DFT results

As measured, CdTe (P63mc) has a band gap of 1.47 eV (film, UV-Vis absorption). According to DFT (LDA), wurtzite cadmium telluride (P63mc, No. 186) has a calculated minimum direct band gap of 0.620 eV.
At the DFT (LDA) level, ZnAu2Cu (P4mm, No. 99) (remark: doubtful: it includes the strain energy of another functional's geometry) shows a formation energy from the elements of -0.10 eV per atom.
According to DFT-PBEsol, InZn2PN4 (I-4, No. 82) has a calculated minimum direct band gap of 1.884 eV.
According to DFT (LDA), Sn2Ge4SiC (Fmm2, No. 42) (remark: doubtful: the cell and its end members may not have kept one structure) has an enthalpy of mixing ΔH_mix from the Pmm2 end members SnGe2C and SnGe2Si of -24.17 meV/atom.
According to DFT-HSE06, AlInNbHf (P4mm, No. 99) has a calculated E_gap of 0.00 eV.
At the optB86b-vdW level, Zn2MgSrH7F (Amm2, No. 38) (remark: doubtful: it includes the strain energy of another functional's geometry) shows an enthalpy of mixing ΔH_mix from the Cmmm end members SrMgZn2F8 and SrMgZn2H8 of -13.56 meV/atom.
At the DFT-HSE06 level, CaZrPd2 (P4/mmm) shows a calculated E_gap of 0.00 eV.
According to DFT-r2SCAN, ZnBe2Hg2MgS6 (Cm, No. 8) has a relative permittivity ε_r (electronic contribution, averaged over directions) of 5.785 and a mean long-wavelength refractive index of 2.405.